Computed values

Measurements on PbMoO4 (I41/a) find a static permittivity of 34 (along a, 297.5 K). At the PBEsol level, wulfenite (lead molybdate) shows a static dielectric constant of 26.7. According to rVV10, kagome Sn2Fe3 (space group R-3m) has a volume of 16.5 Å³ per atom. According to r2SCAN+D3, Ba2In2Se5 (space group Pbca) has a formation energy of -1.53 eV per atom. According to HSEsol, Bi2Ge3O9 (space group P63/m) has a calculated least direct gap of 4.56 eV. As measured, CdSe (P63mc) has a = 4.3, c = 7.01 Å (wurtzite, 300 K). According to HSE06, wurtzite cadmium selenide has a lattice constant a of 4.345 Å and a lattice constant c of 7.083 Å. In experiments on RbCl (Fm-3m), the formation enthalpy is -104.9 kcal/mol (298 K). According to PBE0, B1 rubidium chloride has a formation energy of -2.09 eV per atom. At the PBEsol level, stibnite (antimony trisulfide) (remark: the highest polar mode's) shows a TO phonon at Γ of 324 cm⁻¹. According to HSEsol, SnP2S6 (space group R3) has a volume of 23.2 Å³ per atom. Experimentally, BiOBr (P4/nmm) has a smallest direct gap of 3.0 eV (293 K, optical absorption). According to HSE06, tetragonal bismuth oxybromide (on the r2SCAN+rVV10 structure) has a calculated least direct gap of 3.30 eV. As measured, NbCsB2O6 (Pmn21) has a = 7.527, b = 3.988, c = 9.717 Å (diffraction, on the paper's own axes). According to revTPSS, NbCsB2O6 (space group Pmn21) has a lattice constant a of 7.617 Å, a lattice constant b of 4.024 Å and a lattice constant c of 9.833 Å. In experiments on Mo (Im-3m), the bulk modulus is 261.2 GPa (bcc, polycrystal, 293 K). According to SCAN, molybdenum has a bulk modulus of 278 GPa. In experiments on Cs (Im-3m), the volume is 111.66 Å³/atom (78 K, diffraction). According to rVV10, fcc cesium has a volume of 101.3 Å³ per atom. As measured, CsPbI3 (Pnma) has a = 10.45, b = 4.796, c = 17.76 Å (single crystal, 295 K, single-crystal X-ray diffraction, on the paper's own axes). According to PBE+D3, yellow-phase cesium lead iodide has a lattice constant a of 10.469 Å, a lattice constant b of 4.785 Å and a lattice constant c of 17.799 Å. According to rVV10, layered cesium antimony iodide has a formation energy of -0.91 eV per atom. In experiments on Y2S3 (P21/m), the volume is 23.57 Å³/atom (293 K, diffraction). According to BEEF-vdW, delta-Y2S3 (space group P21/m) has a volume of 24.2 Å³ per atom. Measurements on TmPO4 (I41/amd) find a Young's modulus of 162 GPa (polycrystal, 98% dense) and a Poisson's ratio of 0.303 (polycrystal, 98% dense). According to PBE+D3, thulium phosphate (space group I41/amd) has an isotropic shear modulus of 70.6 GPa, an isotropic Young's modulus of 184 GPa, an isotropic Poisson's ratio of 0.301, an elastic constant C11 of 290 GPa, an elastic constant C12 of 31.2 GPa and an elastic constant C13 of 101 GPa. According to AM05, In3AgK2Se6 (space group C2/c) has a lattice constant a of 11.763 Å, a lattice constant b of 11.744 Å, a lattice constant c of 21.523 Å and a cell angle β of 98.16 degrees. At the r2SCANh level, CsBa2SnS4Cl (space group P21/c) shows a lattice constant a of 10.026 Å, a lattice constant b of 8.893 Å, a lattice constant c of 12.668 Å and a cell angle β of 90.88 degrees. As measured, AlN (F-43m) has a = 4.38 Å (zincblende, metastable polytype). According to HSE06+D3, zinc-blende aluminum nitride has a lattice constant a of 4.332 Å. When Cu2ZnSiS4 (Pmn21) is measured, a = 7.437, b = 6.4, c = 6.139 Å (single crystal, 296 K, single-crystal X-ray diffraction, on the paper's own axes). At the r2SCAN+rVV10 level, Cu2ZnSiS4 (space group Pmn21) shows a lattice constant a of 7.280 Å, a lattice constant b of 6.384 Å and a lattice constant c of 6.098 Å. At the r2SCAN level, In2Na2SiS6 (space group Cc) shows a cohesive energy of 3.70 eV per atom. In experiments on FeP4 (C2221), the volume is 14.13 Å³/atom (diffraction). According to revPBE, alpha-iron tetraphosphide has a volume of 14.7 Å³ per atom. According to HSE06+D3, LaTi2Al20 (space group Fd-3m) has a formation energy of -0.28 eV per atom. When NiTiO3 (R-3) is measured, a = 5.031, c = 13.788 Å (ilmenite, 298 K). According to r2SCANh, ilmenite-type nickel titanate has a lattice constant a of 5.015 Å and a lattice constant c of 13.734 Å. Experiment gives TlBr (Pm-3m) a refractive index of 2.35 (at 5000 nm). At the HSE06 level, CsCl-type thallium bromide (space group Pm-3m) (remark: of the electrons alone, at long wavelengths) shows a refractive index of 2.27 and a birefringence of 0.000. In the lab, NdGaO3 (Pnma) shows a smallest direct gap of 6.29 eV (generalized ellipsometry). At the B3LYP level, orthorhombic perovskite neodymium gallate (remark: 4f levels left out) shows a calculated least direct gap of 5.56 eV. When GeO2 (P3121) is measured, the cohesive energy is 4.9094 eV per atom (hexagonal, 0 K). At the RPA level, alpha-quartz germanium dioxide (on the r2SCAN structure) shows a cohesive energy of 4.76 eV per atom. When NaH3Se2O6 (P21/c) is measured, the optical gap is 4.95 eV (α, single crystal, 293 K, optical absorption edge). At the LAK level, NaH3Se2O6 (space group P21/c) shows a calculated least direct gap of 4.86 eV. In experiments on AlAs (F-43m), the bulk modulus is 77.2 GPa. According to RPA, zinc-blende AlAs (space group F-43m) (on the r2SCAN structure) has a bulk modulus of 76 GPa. In experiments on Rh2Ho (Fd-3m), the volume is 17.06 Å³/atom (diffraction). According to LDA, Rh2Ho (space group Fd-3m) has a volume of 16.5 Å³ per atom. When PdGd (Cmcm) is measured, the volume is 22.41 Å³/atom (diffraction). According to PBE0, PdGd (space group Cmcm) has a volume of 23.2 Å³ per atom. According to vdW-DF3-opt2, Nb2K4S11 (space group Pca21) has a formation energy of -0.99 eV per atom.